Calculations on La(CN2)Cl (P21/m) with DFT-r2SCAN yield a lattice thermal conductivity along the a axis at 300 K from the Boltzmann transport equation with r2SCAN of 4.01 W m⁻¹ K⁻¹, a κL along b at 300 K (r2SCAN, phonon BTE) of 4.24 W m⁻¹ K⁻¹, a c-axis lattice thermal conductivity at 300 K from the Boltzmann transport equation with r2SCAN of 2.83 W m⁻¹ K⁻¹, a phonon MFP at 50% of cumulative κL at 300 K from the Boltzmann transport equation with r2SCAN of 17.4 nm, an isotropic average of the lattice thermal conductivity tensor at 300 K without isotopic disorder (phonon Boltzmann equation, r2SCAN meta-GGA) of 3.69 W m⁻¹ K⁻¹ and a Γ_4ph/Γ_total of heat-carrying phonons at 300 K (r2SCAN, BTE) of 6.7 %. Calculations on InAsO4 (Cmcm) with DFT-r2SCAN yield a lattice thermal conductivity along the a axis at 300 K from the Boltzmann transport equation with r2SCAN of 13.12 W m⁻¹ K⁻¹, a κL along b at 300 K (r2SCAN, phonon BTE) of 7.16 W m⁻¹ K⁻¹, a c-axis lattice thermal conductivity at 300 K from the Boltzmann transport equation with r2SCAN of 9.74 W m⁻¹ K⁻¹, a phonon MFP at 50% of cumulative κL at 300 K from the Boltzmann transport equation with r2SCAN of 58.5 nm, an isotropic average of the lattice thermal conductivity tensor at 300 K without isotopic disorder (phonon Boltzmann equation, r2SCAN meta-GGA) of 10.01 W m⁻¹ K⁻¹ and a Γ_4ph/Γ_total of heat-carrying phonons at 300 K (r2SCAN, BTE) of 5.4 %. Calculations on spinel CdLu2Se4 with r2SCAN+rVV10 yield a lattice thermal conductivity along the a axis at 300 K from the Boltzmann transport equation with r2SCAN of 3.86 W m⁻¹ K⁻¹, a κL along b at 300 K (r2SCAN, phonon BTE) of 3.86 W m⁻¹ K⁻¹, a c-axis lattice thermal conductivity at 300 K from the Boltzmann transport equation with r2SCAN of 3.86 W m⁻¹ K⁻¹, a phonon MFP at 50% of cumulative κL at 300 K from the Boltzmann transport equation with r2SCAN of 121.1 nm, an isotropic average of the lattice thermal conductivity tensor at 300 K without isotopic disorder (phonon Boltzmann equation, r2SCAN meta-GGA) of 3.89 W m⁻¹ K⁻¹ and a Γ_4ph/Γ_total of heat-carrying phonons at 300 K (r2SCAN, BTE) of 12.1 %. Calculations on ErZnAsO (P4/nmm) with r2SCAN+rVV10 yield a lattice thermal conductivity along the a axis at 300 K from the Boltzmann transport equation with r2SCAN of 7.61 W m⁻¹ K⁻¹, a κL along b at 300 K (r2SCAN, phonon BTE) of 7.61 W m⁻¹ K⁻¹, a c-axis lattice thermal conductivity at 300 K from the Boltzmann transport equation with r2SCAN of 3.02 W m⁻¹ K⁻¹, a phonon MFP at 50% of cumulative κL at 300 K from the Boltzmann transport equation with r2SCAN of 19.9 nm, an isotropic average of the lattice thermal conductivity tensor at 300 K without isotopic disorder (phonon Boltzmann equation, r2SCAN meta-GGA) of 6.13 W m⁻¹ K⁻¹ and a Γ_4ph/Γ_total of heat-carrying phonons at 300 K (r2SCAN, BTE) of 7.9 %. Calculations on MgZn2S3 (Cmc21) with DFT-r2SCAN yield a lattice thermal conductivity along the a axis at 300 K from the Boltzmann transport equation with r2SCAN of 14.50 W m⁻¹ K⁻¹, a κL along b at 300 K (r2SCAN, phonon BTE) of 15.51 W m⁻¹ K⁻¹, a c-axis lattice thermal conductivity at 300 K from the Boltzmann transport equation with r2SCAN of 16.81 W m⁻¹ K⁻¹, a phonon MFP at 50% of cumulative κL at 300 K from the Boltzmann transport equation with r2SCAN of 286.7 nm, an isotropic average of the lattice thermal conductivity tensor at 300 K without isotopic disorder (phonon Boltzmann equation, r2SCAN meta-GGA) of 16.07 W m⁻¹ K⁻¹ and a Γ_4ph/Γ_total of heat-carrying phonons at 300 K (r2SCAN, BTE) of 10.0 %. With DFT-r2SCAN, we obtain for Ca3Al2N4 (C2/c) a lattice thermal conductivity along the a axis at 300 K from the Boltzmann transport equation with r2SCAN of 5.35 W m⁻¹ K⁻¹, a κL along b at 300 K (r2SCAN, phonon BTE) of 5.52 W m⁻¹ K⁻¹, a c-axis lattice thermal conductivity at 300 K from the Boltzmann transport equation with r2SCAN of 6.32 W m⁻¹ K⁻¹, a phonon MFP at 50% of cumulative κL at 300 K from the Boltzmann transport equation with r2SCAN of 40.1 nm, an isotropic average of the lattice thermal conductivity tensor at 300 K without isotopic disorder (phonon Boltzmann equation, r2SCAN meta-GGA) of 5.78 W m⁻¹ K⁻¹ and a Γ_4ph/Γ_total of heat-carrying phonons at 300 K (r2SCAN, BTE) of 9.0 %. With r2SCAN+rVV10, we obtain for SnBeSb2 (#122) a lattice thermal conductivity along the a axis at 300 K from the Boltzmann transport equation with r2SCAN of 21.05 W m⁻¹ K⁻¹, a κL along b at 300 K (r2SCAN, phonon BTE) of 21.05 W m⁻¹ K⁻¹, a c-axis lattice thermal conductivity at 300 K from the Boltzmann transport equation with r2SCAN of 18.41 W m⁻¹ K⁻¹, a phonon MFP at 50% of cumulative κL at 300 K from the Boltzmann transport equation with r2SCAN of 663.9 nm, an isotropic average of the lattice thermal conductivity tensor at 300 K without isotopic disorder (phonon Boltzmann equation, r2SCAN meta-GGA) of 20.73 W m⁻¹ K⁻¹ and a four-phonon contribution to the total scattering rate of heat-carrying phonons at 300 K (dispersion-corrected r2SCAN) of 7.5 %. With DFT-r2SCAN, we obtain for hetaerolite (Mn2ZnO4) (remark: without scattering by spins) a lattice thermal conductivity along the a axis at 300 K from the Boltzmann transport equation with r2SCAN of 20.09 W m⁻¹ K⁻¹, a κL along b at 300 K (r2SCAN, phonon BTE) of 20.09 W m⁻¹ K⁻¹, a c-axis lattice thermal conductivity at 300 K from the Boltzmann transport equation with r2SCAN of 12.27 W m⁻¹ K⁻¹, an isotropic average of the lattice thermal conductivity tensor at 300 K without isotopic disorder (phonon Boltzmann equation, r2SCAN meta-GGA) of 17.67 W m⁻¹ K⁻¹ and a maximum directional lattice thermal conductivity at 300 K from the Boltzmann transport equation with r2SCAN of 20.09 W m⁻¹ K⁻¹. With r2SCAN+rVV10, we obtain for AgIn2PS2 (I-4m2) a lattice thermal conductivity along the a axis at 300 K from the Boltzmann transport equation with r2SCAN of 1.97 W m⁻¹ K⁻¹, a κL along b at 300 K (r2SCAN, phonon BTE) of 1.97 W m⁻¹ K⁻¹, a c-axis lattice thermal conductivity at 300 K from the Boltzmann transport equation with r2SCAN of 0.60 W m⁻¹ K⁻¹, a phonon MFP at 50% of cumulative κL at 300 K from the Boltzmann transport equation with r2SCAN of 7.9 nm, an isotropic average of the lattice thermal conductivity tensor at 300 K without isotopic disorder (phonon Boltzmann equation, r2SCAN meta-GGA) of 1.52 W m⁻¹ K⁻¹ and a Γ_4ph/Γ_total of heat-carrying phonons at 300 K (r2SCAN, BTE) of 36.3 %. With DFT-r2SCAN, we obtain for Hg2CuBS4 (#82) a lattice thermal conductivity along the a axis at 300 K from the Boltzmann transport equation with r2SCAN of 0.87 W m⁻¹ K⁻¹, a κL along b at 300 K (r2SCAN, phonon BTE) of 0.87 W m⁻¹ K⁻¹, a c-axis lattice thermal conductivity at 300 K from the Boltzmann transport equation with r2SCAN of 0.60 W m⁻¹ K⁻¹, a phonon MFP at 50% of cumulative κL at 300 K from the Boltzmann transport equation with r2SCAN of 18.3 nm, an isotropic average of the lattice thermal conductivity tensor at 300 K without isotopic disorder (phonon Boltzmann equation, r2SCAN meta-GGA) of 0.79 W m⁻¹ K⁻¹ and a Γ_4ph/Γ_total of heat-carrying phonons at 300 K (r2SCAN, BTE) of 29.0 %. Calculations on orthorhombic InLaO3 with DFT-r2SCAN yield a lattice thermal conductivity along the a axis at 300 K from the Boltzmann transport equation with r2SCAN of 3.93 W m⁻¹ K⁻¹, a κL along b at 300 K (r2SCAN, phonon BTE) of 3.87 W m⁻¹ K⁻¹, a c-axis lattice thermal conductivity at 300 K from the Boltzmann transport equation with r2SCAN of 3.91 W m⁻¹ K⁻¹, a phonon MFP at 50% of cumulative κL at 300 K from the Boltzmann transport equation with r2SCAN of 37.4 nm, an isotropic average of the lattice thermal conductivity tensor at 300 K without isotopic disorder (phonon Boltzmann equation, r2SCAN meta-GGA) of 3.92 W m⁻¹ K⁻¹ and a Γ_4ph/Γ_total of heat-carrying phonons at 300 K (r2SCAN, BTE) of 12.6 %. Calculations on MgCd2O3 (Cmc21) with DFT-r2SCAN yield a lattice thermal conductivity along the a axis at 300 K from the Boltzmann transport equation with r2SCAN of 6.68 W m⁻¹ K⁻¹, a κL along b at 300 K (r2SCAN, phonon BTE) of 8.25 W m⁻¹ K⁻¹, a c-axis lattice thermal conductivity at 300 K from the Boltzmann transport equation with r2SCAN of 11.09 W m⁻¹ K⁻¹, a phonon MFP at 50% of cumulative κL at 300 K from the Boltzmann transport equation with r2SCAN of 71.2 nm, an isotropic average of the lattice thermal conductivity tensor at 300 K without isotopic disorder (phonon Boltzmann equation, r2SCAN meta-GGA) of 8.91 W m⁻¹ K⁻¹ and a Γ_4ph/Γ_total of heat-carrying phonons at 300 K (r2SCAN, BTE) of 11.2 %. With DFT-r2SCAN, we obtain for ZrCs2O3 (#63) a lattice thermal conductivity along the a axis at 300 K from the Boltzmann transport equation with r2SCAN of 0.74 W m⁻¹ K⁻¹, a κL along b at 300 K (r2SCAN, phonon BTE) of 0.99 W m⁻¹ K⁻¹, a c-axis lattice thermal conductivity at 300 K from the Boltzmann transport equation with r2SCAN of 3.34 W m⁻¹ K⁻¹, a phonon MFP at 50% of cumulative κL at 300 K from the Boltzmann transport equation with r2SCAN of 3.7 nm, an isotropic average of the lattice thermal conductivity tensor at 300 K without isotopic disorder (phonon Boltzmann equation, r2SCAN meta-GGA) of 1.71 W m⁻¹ K⁻¹ and a Γ_4ph/Γ_total of heat-carrying phonons at 300 K (r2SCAN, BTE) of 23.9 %. With DFT-r2SCAN, we obtain for Ni2FeSbO6 (R3) (remark: without scattering by spins) a lattice thermal conductivity along the a axis at 300 K from the Boltzmann transport equation with r2SCAN of 12.60 W m⁻¹ K⁻¹, a κL along b at 300 K (r2SCAN, phonon BTE) of 12.60 W m⁻¹ K⁻¹, a c-axis lattice thermal conductivity at 300 K from the Boltzmann transport equation with r2SCAN of 12.38 W m⁻¹ K⁻¹, an isotropic average of the lattice thermal conductivity tensor at 300 K without isotopic disorder (phonon Boltzmann equation, r2SCAN meta-GGA) of 12.63 W m⁻¹ K⁻¹ and a maximum directional lattice thermal conductivity at 300 K from the Boltzmann transport equation with r2SCAN of 12.60 W m⁻¹ K⁻¹. Calculations on anhydrite (CaSO4) with r2SCAN+rVV10 yield a lattice thermal conductivity along the a axis at 300 K from the Boltzmann transport equation with r2SCAN of 5.84 W m⁻¹ K⁻¹, a κL along b at 300 K (r2SCAN, phonon BTE) of 6.36 W m⁻¹ K⁻¹, a c-axis lattice thermal conductivity at 300 K from the Boltzmann transport equation with r2SCAN of 5.72 W m⁻¹ K⁻¹, a phonon MFP at 50% of cumulative κL at 300 K from the Boltzmann transport equation with r2SCAN of 16.3 nm, an isotropic average of the lattice thermal conductivity tensor at 300 K without isotopic disorder (phonon Boltzmann equation, r2SCAN meta-GGA) of 6.02 W m⁻¹ K⁻¹ and a Γ_4ph/Γ_total of heat-carrying phonons at 300 K (r2SCAN, BTE) of 21.2 %. In the lab, it shows a thermal conductivity of 5.15 W/(m K) (anhydrite, 273 K) and a thermal conductivity of 5.23 W/(m K) (polycrystal, 98.9% dense, 302 K, steady-state measurement on a machined disk). Calculations on 9R-BaGeO3 with DFT-r2SCAN yield a lattice thermal conductivity along the a axis at 300 K from the Boltzmann transport equation with r2SCAN of 5.06 W m⁻¹ K⁻¹, a κL along b at 300 K (r2SCAN, phonon BTE) of 5.06 W m⁻¹ K⁻¹, a c-axis lattice thermal conductivity at 300 K from the Boltzmann transport equation with r2SCAN of 5.20 W m⁻¹ K⁻¹, a phonon MFP at 50% of cumulative κL at 300 K from the Boltzmann transport equation with r2SCAN of 31.2 nm, an isotropic average of the lattice thermal conductivity tensor at 300 K without isotopic disorder (phonon Boltzmann equation, r2SCAN meta-GGA) of 5.15 W m⁻¹ K⁻¹ and a Γ_4ph/Γ_total of heat-carrying phonons at 300 K (r2SCAN, BTE) of 6.1 %.